DFT results

| crystal | symmetry | measured | functional | result |
|---|---|---|---|---|
| ZrTi3Ru4 | Im-3m, cubic | - | r²SCAN | shear modulus G 109 GPa; Young's modulus of elasticity 281 GPa |
| K2Sn2O3 | P41212, tetragonal | K2Sn2O3 (R-3m): volume = 21.28 Å³/atom (diffraction) | r2SCAN+rVV10 | cell volume per atom 20.6 Å³ per atom |